DFT results

| compound | symmetry | system | measured | theory | remark | result |
|---|---|---|---|---|---|---|
| rock salt CrN | Fm3̄m, No. 225 | - | - | DFT (PBE) | not the ground state | magnetic moment 1.38 μB per atom |
| AgRe | Pm3̄m, No. 221 | - | - | RPBE | - | density of states within about 0.2 eV of the Fermi level 0.994 states/eV per atom; mean Fermi velocity 4.784 10⁵ m/s |
| CoZn5O6 | Cm | - | - | rigid-ion Morse (force field) | not the ground state; without LO-TO splitting | highest zone-center phonon 659 cm⁻¹ |
| SnTiBa₂O₆ | P4mm, No. 99 | (001)-plane biaxial strain: +2% | - | DFT (PBE) | - | lattice constant a 5.898 Å; lattice constant c 4.145 Å; density 6.188 g/cm³; mean distance to the nearest neighbour 2.169 Å; shortest distance from Ba to its first shell of neighbours 2.898 Å; longest distance from Ba to its first shell of neighbours 2.983 Å |
| Co₃NiGeSi₃ | R3, No. 146 | P = 7.5 GPa | - | DFT (PBEsol) | - | lattice constant a 6.206 Å; lattice constant c 7.676 Å; density 7.633 g/cm³; mean distance to the nearest neighbour 2.298 Å; mean distance from the Ni site to its 13 nearest neighbours 2.520 Å |
| SnGeSeTe | R3m, No. 160 | - | - | HSE06@PBE | - | theoretical smallest direct gap 0.634 eV |
| theta-Al₂O₃ | C2/m, No. 12 | - | volume = 9.37 Å³/atom (diffraction) | SevenNet-l3i5 (machine-learned potential) | - | volume 9.6 Å³ per atom |
| In2AlPAs2 | Imm2 | +4.5% shear strain between [010] and [001] | - | rev-vdW-DF2 | doubtful: the gap is so narrow that the bands may be inverted | electron effective mass 0.03 electron masses |
| Ga4Al2P3As3 | Pm | - | - | PET-OMat-S (machine-learned potential) | - | formation energy -0.42 eV per atom |
| TaVO5 | Pm | at 10 GPa | - | DFT (PBE) | doubtful | electron effective mass 1.17 electron masses |
| TaLuO₄ | I4̄m2, No. 119 | - | - | DFT (PBEsol) | - | theoretical smallest direct gap 2.985 eV |
| cubic HfSrO₃ | Pm3̄m, No. 221 | P = 8 GPa | - | rSCAN | doubtful | hole mass (harmonic mean over directions) 1.208 m_e |
| TiHf₂CN₂ | P3m1, No. 156 | - | - | DFT (PBEsol) | doubtful: it includes the strain energy of another functional's geometry | formation energy -1.79 eV per atom |
| Ge₂BiSbTe₅ | R3m, No. 160 | - | - | rev-vdW-DF2 | - | volume 31.3 Å³ per atom |
| Ga₃In₂BN₆ | P3m1, No. 156 | - | - | DFT (PBEsol) | - | electron effective mass 0.14 electron masses |
| SnSiO₄ | Cmmm, No. 65 | - | - | DFT (PBE) | - | lattice constant a 6.328 Å; lattice constant b 6.506 Å; lattice constant c 2.979 Å; density 5.708 g/cm³; mean distance to the nearest neighbour 1.854 Å; shortest distance from Sn to its first shell of neighbours 2.037 Å |
| TeSe₅ | C2, No. 5 | P = 4.5 GPa | - | DFT (PBE) | without LO-TO splitting | highest zone-center phonon 205 cm⁻¹ |
| ScN | P63/mmc | +0.75% biaxial strain in the (0001) plane | unstrained ScN (Fm-3m): volume = 11.46 Å³/atom (diffraction) | PET-OMat-S (machine-learned potential) | - | volume 13.8 Å³ per atom |
| C11b CuHf₂ | - | with the lattice vectors of Hf₂Pd | - | DFT (PBEsol) | - | theoretical band gap 0.00 eV |
| fluorite-type MgF₂ | - | - | MgF2 (P42/mnm): optical gap = 11.8 eV (single crystal) | GW (G0W0@PBE) | - | theoretical band gap 10.29 eV |
| TaSe₂ | - | two-dimensional (2D) nanosheet | - | PET-OMat-S (machine-learned potential) | without LO-TO splitting | highest zone-center phonon 249 cm⁻¹ |
| Ti₂Sc₃N₃O₄ | I4̄m2, No. 119 | - | - | DFT (r2SCAN) | - | formation energy -2.47 eV per atom |
| ZrS₂ | P2₁/c, No. 14 | (010)-plane biaxial strain: -0.8% | - | GFN1-xTB (tight binding) | doubtful | electron effective mass 2.93 electron masses |
| In₃Sc₄N₇ | R3̄m, No. 166 | R3̄m atomic arrangement with 29% mixed pairs | - | PW91 | doubtful: it includes the strain energy of another functional's geometry | energy relative to the R3m order 0.550 meV/atom |
| GaInPAs | R3m, No. 160 | - | - | DFT (r2SCAN) | without LO-TO splitting | highest zone-center phonon 323 cm⁻¹ |
| InBN₂ | P3m1, No. 156 | - | - | GW (G0W0@LDA) | - | theoretical smallest direct gap 1.612 eV |
| Ni₇Pd₂Fe₂Mn | Pmm2, No. 25 | +1.6% uniaxial deformation along [010] | - | DFT (PBE) | - | density of states within about 0.4 eV of the Fermi level 0.835 states/eV per atom; spin polarisation near the Fermi level -44.98 %; largest spin moment on one atom 3.499 μB; energy relative to the unstrained cell 1.497 meV/atom; uniaxial stress, positive in tension 2.534 GPa |
| Ni₂Ge | P6₃/mmc, No. 194 | - | - | LAK | - | theoretical band gap 0.00 eV |
| Zr3Al | Pm-3m | - | - | DFT (PBE) | - | formation energy -0.30 eV per atom |
| TiNbO4 | P-4m2 | - | - | PET-OMat-S (machine-learned potential) | - | volume 10.6 Å³ per atom |
| Pd₄Fe | R3̄m, No. 166 | - | - | MACE-MPA-0 (machine-learned potential) | without LO-TO splitting | highest zone-center phonon 254 cm⁻¹ |
| NbVC₂ | P4/mmm, No. 123 | - | - | RPBE | - | elastic Debye temperature 820.6 K |